According to GFN1-xTB (tight binding), AlAs<sub>6</sub>Ga<sub>7</sub>Sb<sub>2</sub> in No. 146 (remark: without LO-TO splitting) has a highest zone-center phonon of 331 cm⁻¹.

At the DFT-PBE level, O<sub>4</sub>SbTa in No. 65 (remark: without LO-TO splitting) shows a highest zone-center phonon of 714 cm⁻¹.

At the PET-OMat-S (machine-learned potential) level, C<sub>3</sub>Ge<sub>5</sub> in No. 215 (remark: without LO-TO splitting) shows a highest zone-center phonon of 596 cm⁻¹.

According to SevenNet-0 (machine-learned potential), rock-salt NSc (remark: without LO-TO splitting) has a highest zone-center phonon of 217 cm⁻¹. Measurements on NSc (Fm-3m) find a highest zone-centre phonon of 340.7 cm⁻¹ (film, spectroscopic ellipsometry).

At the PET-MAD-S 1.6 (machine-learned potential) level, GePt in No. 216 (on the lattice of SnGe) (remark: without LO-TO splitting) shows a highest zone-center phonon of 125 cm⁻¹.

According to GFN1-xTB (tight binding), InP (-1.5% uniaxial strain along [110], other dimensions held) (remark: without LO-TO splitting) has a highest zone-center phonon of 342 cm⁻¹. In experiments on unstrained InP (zinc blende, F-43m), the highest zone-centre phonon is 302 cm⁻¹ (confocal micro-Raman).

At the PET-OMAD-S+D3(BJ) (machine-learned potential) level, TiSi3C4 in R3m (remark: without LO-TO splitting) shows a highest zone-center phonon of 875 cm⁻¹.

At the PET-OMat-S (machine-learned potential) level, MnNiF4 in Cmmm (remark: without LO-TO splitting) shows a highest zone-center phonon of 483 cm⁻¹.

At the DFT-PBEsol level, HfMg<sub>2</sub>O<sub>6</sub>Ti in No. 146 (remark: without LO-TO splitting) shows a highest zone-center phonon of 685 cm⁻¹.

At the MACE-MPA-0 (machine-learned potential) level, Ba2TiNbO6 in P4/mmm (remark: without LO-TO splitting) shows a highest zone-center phonon of 463 cm⁻¹.

According to DFT-r2SCAN, AsAuCa<sub>2</sub> in No. 225 (remark: without LO-TO splitting) has a highest zone-center phonon of 190 cm⁻¹.

According to DFT (LDA), cubic cesium cadmium fluoride (CsCdF3) in Pm-3m, #221 (in the CsMgF3 lattice) (remark: without LO-TO splitting) has a highest zone-center phonon of 664 cm⁻¹.